{"compound": "Si4 Ta1 W1", "space_group": "C2/m, no. 12", "method": "PBE", "remark": "doubtful: it includes the strain energy of another functional's geometry", "enthalpy of formation [eV per atom]": -0.37}
{"compound": "(110)-oriented CaF2-type NiSi₂ surface", "system": "film thickness 9.6 Å", "method": "PBE", "surface energy per unit area [J/m2]": 1.12}
{"compound": "S6 Sn1 Ta1 Zr1", "space_group": "Cm, no. 8", "method": "PBE+D3(BJ)", "lattice constant a [angstrom]": 13.03, "b-axis lattice constant [angstrom]": 3.534, "c lattice constant [angstrom]": 8.505, "D_calc [g/cm3]": 5.076, "average nearest-neighbor distance ⟨d_NN⟩ [angstrom]": 2.499, "angle β between the conventional lattice vectors a and c [deg]": 103.0}
{"compound": "(112̄0)-oriented C1 Ge1 Si2 surface", "space_group": "P3m1, no. 156", "system": "film thickness 3.4 Å", "method": "PBEsol", "vacuum work function [eV]": 4.53}
{"compound": "HfZrS3Se", "space_group": "P3m1", "system": "As substituting for S (site 1 of 3), 1 in 12", "method": "PBE+D3(BJ)", "lattice constant a [angstrom]": 3.642, "c lattice constant [angstrom]": 11.51, "avg. dopant–NN distance (3 neighbors) [angstrom]": 2.689, "relative variation of the volume per atom [%]": -1.244}
{"compound": "(100)-oriented alpha-ZrSi surface", "space_group": "Pnma, no. 62", "system": "film thickness 13.9 Å", "method": "LDA", "DOS near E_F (about ±0.2 eV) [states/eV per atom]": 0.542}
{"compound": "ilmenite-type MgSiO₃", "measured": "MgSiO3 (enstatite, Pbca): band gap 8.8 eV (300 K, normal-incidence specular reflectance)", "method": "PBE0@PBE", "calculated E_g (direct) [eV]": 8.393}
{"compound": "Hf1 O8 Si2 Sn1", "space_group": "P1, no. 1", "method": "MS2", "remark": "doubtful: it includes the strain energy of another functional's geometry", "enthalpy of mixing ΔH_mix from the C2 end members SnSiO₄ and HfSiO₄ [meV per atom]": 10.18}
{"compound": "(0001)-oriented Al2 Li3 surface", "space_group": "R3̄m, no. 166", "system": "film thickness 9.4 Å", "method": "LDA", "vacuum work function [eV]": 4.03}
{"compound": "Sb2 Te3", "space_group": "Pnma, no. 62", "measured": "Sb2 Te3 (R-3m): volume 31.24 Å³/atom (diffraction)", "method": "PBE+D3(BJ)", "cell volume per atom [Å^3/atom]": 31.7}
{"compound": "orthorhombic SiSe₂", "system": "with +1.5% equibiaxial strain applied parallel to (100)", "measured": "SiSe2 (Ibam): a = 5.76, b = 6.03, c = 9.76 Å (diffraction, on the paper's own axes)", "method": "rev-vdW-DF2", "lattice constant a [angstrom]": 5.921, "b-axis lattice constant [angstrom]": 9.564, "c lattice constant [angstrom]": 5.985}
{"compound": "Al1 Ga2 In1 O6", "space_group": "R3, no. 146", "method": "PBE+D3", "electron effective mass m* [m_0]": 0.24}
{"compound": "Ga1 In1 O3", "space_group": "R3̄, no. 148", "measured": "Ga1 In1 O3 (P63/mmc): volume 11.42 Å³/atom (diffraction)", "method": "PBEsol", "cell volume per atom [Å^3/atom]": 11.1}
{"compound": "(112̄0)-oriented Ag2 Ba2 C1 S1 surface", "space_group": "P6̄m2, no. 187", "system": "film thickness 6.4 Å", "method": "PET-OMAD-S (machine-learned potential)", "surface energy per unit area [J/m2]": 0.52}
{"compound": "Hf1 S4 Sn1", "space_group": "P3m1, no. 156", "system": "v_Sn⁰ center, pure-element reservoirs, 24-atom supercell", "method": "r2SCAN+D3(BJ)", "defect formation enthalpy ΔH_f [eV]": 4.17}
{"compound": "stishovite (SiO₂)", "system": "(100) surface, film thickness 6.3 Å", "measured": "SiO2 (phase not stated): electron affinity 0.9 eV", "method": "PBEsol", "E_vac − E_CBM [eV]": 4.05}